- C15 HfV2 (Fd-3m): BEEF-vdW (remark: from a calculation that gave no moduli) elastic constant C11 142 GPa, elastic constant C12 147 GPa, elastic constant C13 147 GPa, elastic constant C33 142 GPa, elastic constant C44 -0.8 GPa, elastic constant C66 -0.8 GPa [observed: C11 128 GPa (Laves C15, 200 K), C12 102 GPa (Laves C15, 200 K), C44 17 GPa (200 K, sound velocity)]
- Ca₃LiO₆Os (R3̄c, No. 167): HSEsol lattice constant a 9.170 Å, lattice constant c 10.644 Å [observed: a = 9.274, c = 10.78 Å (290 K, diffraction)]
- Ti2InC (P63/mmc): DFT-LDA formation energy -0.8 eV/atom
- Be3Al2Si6O18 (P6/mcc): HSEsol static dielectric constant 5 [observed: static permittivity 6.75 (beryl)]
- cesium bismuth bromide (P3̄m1, No. 164): PBE0 lattice constant a 8.149 Å, lattice constant c 10.025 Å [observed: a = 7.972, c = 9.867 Å (X-ray diffraction)]
- α-selenium dioxide: HSEsol lattice constant a 8.316 Å, lattice constant c 5.003 Å [observed: a = 8.322, c = 5.054 Å (139 K, diffraction)]
- Ag₂Gd (I4/mmm, No. 139): vdW-DF-cx (remark: in its own antiferromagnetic order) magnetic moment 0.0 μB/atom
- monoclinic thallium gallium diselenide: r2SCAN meta-GGA volume 29 Å³/atom [observed: volume 28.00 Å³/atom (diffraction)]
- Cs2AgVS4 (Fddd): DFT-LDA computed least direct gap 1.57 eV
- L21 AlHfPd₂: DFT (PBEsol) volume 16 Å³/atom
- h-yttrium indium oxide: DFT-LDA lattice constant a 6.210 Å, lattice constant c 12.113 Å [observed: a = 6.26, c = 12.249 Å (hexagonal YMnO3 type)]
- AgK₂S₄V (Fddd, No. 70): DFT (PBEsol) formation energy -1.0 eV/atom
- rubidium tetrachlorocuprate (Cmce, No. 64): vdW-DF2 formation energy -1.6 eV/atom
- yttrium hexaboride (Pm3̄m, No. 221): BEEF-vdW lattice constant a 4.097 Å [observed: a = 4.07 Å (D2_1 (CaB6 type))]
- SmCrO3 (Pnma): revPBE+D3 (remark: 4f levels left out) computed band gap 1.6 eV
- SbF3 (Ama2): rVV10 volume 16 Å³/atom [observed: volume 16.76 Å³/atom (diffraction)]
- lithium metagermanate (Cmc2₁, No. 36): HSE06+D3 (remark: without LO-TO splitting) highest zone-center phonon 836 cm-1
- C12A7 (I4̄, No. 82): AM05 lattice constant a 12.023 Å, lattice constant c 11.921 Å
- GdC2 (I4/mmm): HSEsol (remark: in its own antiferromagnetic order) magnetic moment 0.0 μB/atom
- nickel niobate (Pbcn, No. 60): revPBE formation energy -2.1 eV/atom
- cubic Laves phase Co₂Zr: DFT (PBE) spin moment of Zr 0.07 μB, spin moment of Co 0.30 μB
- S₃SnZr (Pnma, No. 62): SCAN volume 25 Å³/atom [observed: volume 23.63 Å³/atom (295 K, diffraction)]
- defect chalcopyrite HgIn₂Te₄: r2SCANh lattice constant a 6.344 Å, lattice constant c 12.535 Å [observed: a = 6.186, c = 12.37 Å (defect chalcopyrite, 298 K, structure assignment marked uncertain)]
- sanmartinite (zinc tungstate): BLYP volume 12 Å³/atom [observed: volume 11.07 Å³/atom (293 K, diffraction)]